First-principles data

C7H6ClNO2 [P-1], at 1.5 GPa | HSE06+D3 | lattice constant a: 3.639 Å | lattice constant b: 5.472 Å | lattice constant c: 16.82 Å | density: 1.742 g/cm³ | mean distance to the nearest neighbour: 1.195 Å | shortest distance from H to its first shell of neighbours: 1.079 Å; vs experiment: C7H6ClNO2 (P-1): a = 3.872, b = 5.807, c = 17.372 Å (single crystal, 293 K, single-crystal X-ray diffraction, on the paper's own axes)
Cl2NiO2Sr2 [I4/mmm], no spin | PBEsol | lattice constant a: 3.852 Å | lattice constant c: 16.02 Å | density: 4.707 g/cm³ | mean distance to the nearest neighbour: 2.403 Å; vs experiment: Cl2NiO2Sr2 (I4/mmm): a = 4.039 Å (295 K, synchrotron powder XRD)
Ga2In2PSb3 [P3m1], -0.8% biaxial strain in the (0001) plane | r²SCAN | lattice constant a: 4.326 Å | lattice constant c: 14.52 Å | density: 5.402 g/cm³ | mean distance to the nearest neighbour: 2.644 Å | shortest distance from P to its first shell of neighbours: 2.559 Å | longest distance from P to its first shell of neighbours: 2.578 Å
BaCa5O6 [C2/m] | HSE06 | lattice constant a: 6.062 Å | lattice constant b: 10.51 Å | lattice constant c: 6.039 Å | density: 3.973 g/cm³ | mean distance to the nearest neighbour: 2.364 Å | β of the conventional cell: 109.6 °
Ba2SrTi3O9 [Amm2], -4.5% biaxial strain in the (010) plane | PBEsol | lattice constant a: 3.758 Å | lattice constant b: 17.29 Å | lattice constant c: 5.384 Å | density: 6.170 g/cm³ | mean distance to the nearest neighbour: 2.035 Å | shortest distance from Ba to its first shell of neighbours: 2.631 Å
NbS [P-6m2] | r²SCAN | lattice constant a: 3.298 Å | lattice constant c: 3.313 Å | density: 6.649 g/cm³ | mean distance to the nearest neighbour: 2.524 Å; vs experiment: a = 3.32, c = 3.23 Å (WC type, S-poor, in equilibrium with Nb, X-ray powder diffraction)
Fr4NaAg3S4 [C2/m], at 4 GPa | r²SCAN | lattice constant a: 15.12 Å | lattice constant b: 6.744 Å | lattice constant c: 8.409 Å | density: 6.254 g/cm³ | mean distance to the nearest neighbour: 2.718 Å | shortest distance from Fr to its first shell of neighbours: 3.409 Å
Cd4HgSe2Te3 [R3m], at 1 GPa | HSE06 | lattice constant a: 4.493 Å | lattice constant c: 55.01 Å | density: 6.169 g/cm³ | mean distance to the nearest neighbour: 2.717 Å | shortest distance from Se to its first shell of neighbours: 2.646 Å | longest distance from Se to its first shell of neighbours: 2.702 Å